Calculated properties

compound	space group	system	expt.	method	remark	result
MgPbBi$_{2}$	P4/mmm	+2.4% equibiaxial strain in (001)	-	GGA-PBEsol	-	volume 29 Å³ per atom
ZrMoO$_{5}$	Pm	-	-	LDA	-	hole mass (harmonic mean over directions) 1.814 m_e
RbYCr$_{2}$O$_{6}$	P4/mmm	ε_[100] = -3.6%, uniaxial	-	r²SCAN	-	net moment 0.4 μB per atom
Li$_{6}$TeO$_{6}$ (lithium orthotellurate)	R$\bar{3}$	+1.2% equibiaxial strain in (0001)	unstrained Li6TeO6 (R-3): volume 9.69 Å³/atom (diffraction)	PET-OMAD-S (machine-learned potential)	-	volume 10 Å³ per atom
MgZnSe$_{2}$	R3m	at a pressure of 3 GPa	-	GGA-PBEsol	-	lowest optical phonon at the zone centre (negative if imaginary) 46.84 cm⁻¹
SrTiO3	P4mm	on the lattice of BaTiO3	unstrained SrTiO3 (cubic perovskite): smallest direct gap 3.75 eV (298 K, Gamma-Gamma)	GW (G₀W₀@PBE)	-	computed smallest direct gap 4.089 eV
MgAlSe2I	P2/m	+3.6% shear strain between [001] and [010]	-	GGA-PBEsol	without LO-TO splitting	top optical phonon 387 cm⁻¹
ZnSe	P6422	-	-	GGA-PBE	-	lowest optical phonon at the zone centre (negative if imaginary) 54.59 cm⁻¹